DFT results

According to r2SCAN meta-GGA, monoclinic Cu₂CdSiTeS₃ (Cm, no. 8) has an average volume per atom of 21.1 Å^3/atom.

According to r2SCAN+U, cubic Ba₂ScSbO₆ (Fm3̄m, no. 225) has an average volume per atom of 13.9 Å^3/atom.

At the r2SCAN+rVV10 level, orthorhombic ordered Mg₀.₂₅Zn₀.₇₅O (Pmn2₁, no. 31) shows an average volume per atom of 11.7 Å^3/atom.

According to r2SCAN meta-GGA, AgCd5 (Cm) has an average volume per atom of 20.3 Å^3/atom.

At the HSE06 hybrid DFT level, monoclinic ScVO₂(TeO₃)₂ (P2₁/c, no. 14) shows an average volume per atom of 15.9 Å^3/atom. In the lab, ScVO2(TeO3)2 (P21/c) shows a volume of 13.98 Å³/atom (298 K, diffraction).

According to r2SCAN meta-GGA, tetragonal Pd-Zn compound PdZn₃ (I4/mmm, no. 139) has an average volume per atom of 13.9 Å^3/atom.

According to r2SCAN meta-GGA, Li2HfS3 (C2/m) has an average volume per atom of 17.8 Å^3/atom.

At the r2SCAN meta-GGA level, K3DyNb2O8 (P-3m1) shows an average volume per atom of 17.5 Å^3/atom.

At the r2SCAN meta-GGA level, NaZn(SO4)F (C2/c) shows an average volume per atom of 11.6 Å^3/atom.

At the r2SCAN meta-GGA level, Mg3Ni2Zn (Fd-3m) shows an average volume per atom of 15.5 Å^3/atom.

According to r2SCAN meta-GGA, tetragonal yttrium indium nitride (Y₇In₃N₂) (I4/mmm, no. 139) has an average volume per atom of 24.2 Å^3/atom.

At the r2SCAN+D4 level, cubic MoF₆ shows an average volume per atom of 18.7 Å^3/atom. When MoF6 (Pnma) is measured, the volume is 14.16 Å³/atom (diffraction).

According to r2SCAN meta-GGA, orthorhombic Sc₃SiC₃ (Cmcm, no. 63) has an average volume per atom of 13.3 Å^3/atom.

According to r2SCAN meta-GGA, rhombohedral cobalt sulfide (Co₃S₈) (R3̄, no. 148) has an average volume per atom of 15.0 Å^3/atom.

At the r2SCAN meta-GGA level, monoclinic Zr₄CN (C2/m, no. 12) shows an average volume per atom of 16.8 Å^3/atom.

At the r2SCAN meta-GGA level, tetragonal strontium copper iridium oxide (Sr₂CuIrO₆) (I4/m, no. 87) shows an average volume per atom of 12.3 Å^3/atom.